First-principles data

AgCrZrSe4 in P2/m was studied in HSEsol, where its largest spin moment on one atom equals 3.237 μB.

Within MACE-MPA-0 (machine-learned potential), B2 AlCo in Pm-3m is found to have a bulk modulus of 190 GPa. Measurements on AlCo (Pm-3m) find a bulk modulus of 162 GPa.

Within DFT (PBE), tetragonal La2CoO4 in I4/mmm is found to have a density of states within about 0.2 eV of the Fermi level of 0.390 states/eV per atom, a spin polarisation near the Fermi level of -64.23 % and a largest spin moment on one atom of 1.453 μB. When La2CoO4 (Cmce) is measured, the ordered moment is 2.9 μB (for Co).

LaPb2TaO6 in P4/mmm was studied in DFT (PBE) (remark: without LO-TO splitting), where its top optical phonon equals 791 cm⁻¹.

Au2SiS3 in Cc was studied in DFT (PBE) (remark: doubtful), where its hole mass (harmonic mean over directions) equals 0.827 m_e.

Within PET-OMat-S (machine-learned potential), CaCu5-type LaCo5 (+0.8% biaxial strain in the (11-20) plane) is found to have a volume of 14.5 Å³ per atom. In experiments on unstrained LaCo5 (P6/mmm), the volume is 14.96 Å³/atom (diffraction).

Ta3V7Ge6 in P-62m was studied in DFT (PBEsol), where its volume equals 14.4 Å³ per atom.

Within DFT (PBE), cubic SrHfO3 in Pm-3m (+0.8% uniaxial strain along [110]) is found to have an energy relative to the unstrained cell of 0.600 meV/atom and a uniaxial stress, positive in tension of 1.828 GPa.

Within r2SCAN+D3(BJ), Lu2CdS4 in Fd-3m (remark: doubtful: it includes the strain energy of another functional's geometry) is found to have an energy of formation of -2.00 eV per atom.

Within DFT (PBE), Ta3NbRu4 in I4/mmm (+1.2% uniaxial strain along [001]) is found to have a mean transverse strain of -0.399 %.

NbTi3O8 in C2/m (+2.4% biaxial strain in the (100) plane, other dimensions held) was studied in DFT (r2SCAN), where its mean distance to the nearest neighbour equals 2.004 Å, its shortest distance from Nb to its first shell of neighbours equals 2.012 Å and its longest distance from Nb to its first shell of neighbours equals 2.037 Å.

Ti in Fm-3m (+3% biaxial strain in the (110) plane, other dimensions held) was studied in DFT (LDA), where its density of states within about 0.2 eV of the Fermi level equals 1.883 states/eV per atom and its mean Fermi velocity equals 3.161 10⁵ m/s.

Within DFT (PBE), a freestanding sheet of CoMoS2Se2 (+3% uniaxial strain in its plane, at right angles to a shortest lattice vector) is found to have a transverse strain in the plane of -1.179 %.

Within DFT (PBEsol), a freestanding sheet of BiSbTe3 is found to have an ionization potential of 5.14 eV.

Within DFT (PBEsol), InSe in Pnnm is found to have a density of 6.315 g/cm³, a mean distance to the nearest neighbour of 2.646 Å, a lattice constant a of 4.451 Å, a lattice constant b of 11.08 Å, a lattice constant c of 4.133 Å and a mean distance from the Se site to its 3 nearest neighbours of 2.693 Å. As measured, InSe (phase not stated) has a density of 5.55 g/cm³.

Within DFT (r2SCAN), In2MoO6 in P4_2/mnm is found to have a bulk modulus of 190 GPa.

Sn2Ge5C in P3m1 was studied in DFT (PBEsol), where its density of states within about 0.2 eV of the Fermi level equals 0.287 states/eV per atom.

Within PET-OMat-S (machine-learned potential), Mg2CdZn3O6 in R3 (+2.4% uniaxial strain along [0001]) is found to have a volume of 13.1 Å³ per atom.

TaWCrAsP2 in Cm was studied in DFT (PBE), where its density of states within about 0.4 eV of the Fermi level equals 0.570 states/eV per atom.

TaP in P-6m2 was studied in DFT (PBE), where its density of states within about 0.2 eV of the Fermi level equals 0.149 states/eV per atom and its mean Fermi velocity equals 3.960 10⁵ m/s.

AlAs (-1.2% uniaxial strain along [001]) was studied in DFT (PBE), where its density equals 3.609 g/cm³, its mean distance to the nearest neighbour equals 2.479 Å, its shortest distance from As to its first shell of neighbours equals 2.479 Å, its longest distance from As to its first shell of neighbours equals 2.479 Å and its mean transverse strain equals 0.392 %. As measured, unstrained AlAs (zincblende, F-43m) has a density of 3.7 g/cm³ (298 K).

WMoS2Se2 in P3m1 (-1.2% biaxial strain in the (0001) plane) was studied in HSE06@PBE, where its calculated smallest direct gap equals 2.268 eV. Experimentally, WMoS2Se2 (alloy, P63/mmc) has an optical gap of 1.74 eV (nanostructure, UV-Vis absorbance).

Within DFT (LDA), CoCu2 in Fm-3m is found to have a volume of 12.7 Å³ per atom.

Within vdW-DF-C09, ilmenite TiFeO3 in R-3 (+1% biaxial strain in the (0001) plane) is found to have a net moment of 0.80 μB per atom.